Computed values

| Formula | System | Functional | Ionisation energy [eV] | lab value |
|---|---|---|---|---|
| greenockite (CdS) | (10-10) surface, 7.2 Å film | GGA-PBE | 5.89 | CdS (P63mc): ionisation energy 7.26 eV (photoemission) |